| formula | space group | experiment | functional | remark | computed bandgap [eV] |
|---|---|---|---|---|---|
| In7Bi | Fm-3m | - | r2SCAN | - | 0.00 |
| Tl2NiO4 | Ima2, no. 46 | - | r2SCAN+U | - | 0.10 |
| 6H-perovskite Ba3ZnRu2O9 | - | - | HSE06 | - | 2.71 |
| SrAuBi | P6_3/mmc, no. 194 | - | HSE06 | - | 0.00 |
| Ni2I3Br | C2/m, no. 12 | - | r2SCAN+U+rVV10 | - | 1.51 |
| K2WBr2Cl4 | I4/m, no. 87 | - | HSE06 | - | 1.51 |
| Ga2Te2ICl | Cm | - | HSE06 | - | 1.58 |
| Na2Li3AuO4 | C2/m, no. 12 | - | HSE06 | - | 3.76 |
| CsSmSnS3 | P2_1/m, no. 11 | - | r2SCAN+rVV10 | 4f levels left out | 1.44 |
| La2MgRu2 | C2/c, no. 15 | - | r2SCAN | - | 0.00 |
| PdTcBr6 | C2/m | - | HSE06 | - | 1.72 |
| YZr5 | P-62m, no. 189 | - | r2SCAN | - | 0.00 |
| LaMnO3 (lanthanum manganese oxide) | P6_3/mmc, no. 194 | LaMnO3 (orthorhombic perovskite, Pnma): band gap 1.3 eV | r2SCAN+U | - | 0.00 |
| K3Na2OsO6 | C2/m, no. 12 | - | r2SCAN | - | 0.11 |
| RbKCuCl4 | P2_1/m, no. 11 | - | r2SCAN+rVV10 | - | 0.47 |
| K2LiAsBr6 | R-3, no. 148 | - | HSE06 | - | 3.30 |
| ScPt2Ga | Cmcm, no. 63 | - | r2SCAN | - | 0.00 |
| Li2FeO3 | C2/m, no. 12 | - | HSE06 | - | 2.26 |
| C7H4INO4 | P2_1/c, no. 14 | - | r2SCAN+rVV10 | - | 2.13 |
| Y6MgIn | P4/mmm, no. 123 | - | r2SCAN | - | 0.00 |
| Zn7Ga3 | P-1, no. 2 | - | r2SCAN | - | 0.00 |
| K3Tm2SbTe6 | C2/m, no. 12 | - | HSE06 | 4f levels left out | 2.52 |
| Cs2PdCl4 (caesium tetrachloropalladate(II)) | P4/mmm, no. 123 | - | HSE06 | - | 3.36 |
| RaMn2O4 | P2_1/m, no. 11 | - | HSE06 | - | 3.16 |